{"formula": "cubic ordered NaBr0.75Cl0.25", "sg": "Pm-3m", "xc": "PBEsol", "incompressibility [GPa]": 23}
{"formula": "tetragonal ordered Mg0.6Zn0.4O", "sg": "I4/mmm", "xc": "PBE", "remark": "doubtful: it includes the strain energy of another functional's geometry", "formation energy [eV per atom]": -2.1}
{"formula": "CdZnSe2", "sg": "R3m", "case": "(11-20) surface, 4.1 Å film", "experiment": "bulk CdZnSe2 (alloy, F-43m): band gap = 2.1 eV (experimental value quoted from Adachi's 2009 compilation)", "xc": "PBEsol", "calculated minimum direct band gap [eV]": 2.098}
{"formula": "trigonal CSi3", "sg": "P3m1", "case": "(11-20)-oriented surface, 11.8 Å film", "xc": "Tersoff (force field)", "E_surf [J/m²]": 0.8}
{"formula": "PtAl", "case": "slab model of the (110) surface, about 13 Å thick", "xc": "PBE", "density of electronic states g(E) within roughly 0.2 eV on either side of the Fermi level [states/eV per atom]": 0.363}
{"formula": "Ge6SiC", "sg": "P3m1", "case": "(11-20) surface, 9.5 Å film", "xc": "PET-OMAD-S (machine-learned potential)", "E_surf [J/m²]": 0.8}
{"formula": "β-W-type Nb3In", "xc": "r2SCAN", "density of electronic states g(E) within roughly 0.4 eV on either side of the Fermi level [states/eV per atom]": 1.265}
{"formula": "alpha-tin", "sg": "Fd-3m", "case": "(001)-oriented surface, 16.4 Å film, hydrogen-capped", "xc": "PBEsol", "distance between the slab's top and bottom atomic planes, not counting H [Å]": 14.57, "closest contact distance among atoms other than hydrogen [Å]": 2.808}
{"formula": "Sb6SSe4Te4", "case": "Si substituting for Sb (site 3 of 4) in a sheet, 16.7% Si", "xc": "r²SCAN+D3(BJ)-ATM", "maximum atom-resolved spin moment [μB]": 0.163}
{"formula": "Ag", "sg": "Fm-3m", "case": "(111) surface, 9.4 Å film", "experiment": "work function = 4.5 eV (single crystal, (111) face, 298 K, UPS secondary electron cutoff)", "xc": "PBEsol", "work function φ [eV]": 4.5}
{"formula": "tetragonal TiAu2", "sg": "I4/mmm", "case": "(001)-oriented surface, 16.9 Å film", "xc": "AM05", "remark": "doubtful: it includes the strain energy of another functional's geometry", "E_surf [J/m²]": 2.1}
{"formula": "rhombohedral InSbSeTe2", "sg": "R3m", "xc": "HSE06@PBE", "remark": "doubtful: the step to a band edge, which was taken from another method's bands, may not hold here", "calculated band gap [eV]": 0.2}
{"formula": "triclinic ordered Sb2Se0.5STe1.5", "sg": "P1", "xc": "PET-OMAD-S+D3(BJ) (machine-learned potential)", "average volume per atom [A^3/atom]": 26}
{"formula": "cubic Li2RhGa", "sg": "F-43m", "case": "(110)-oriented surface, 4.2 Å film", "xc": "PBE", "work function φ [eV]": 3.4}
{"formula": "tetragonal ordered InP0.5As0.5", "sg": "P-4m2", "case": "neutral arsenic vacancy (V_As), 32-atom cell", "xc": "PBE0", "net spin magnetization integrated over the cell [μB]": 1, "maximum atom-resolved spin moment [μB]": 0.054}
{"formula": "GaAlN2", "sg": "P3m1", "case": "(11-20) surface, 7.9 Å film", "xc": "HSE06@PBE", "E_vac − E_VBM [eV]": 6.6}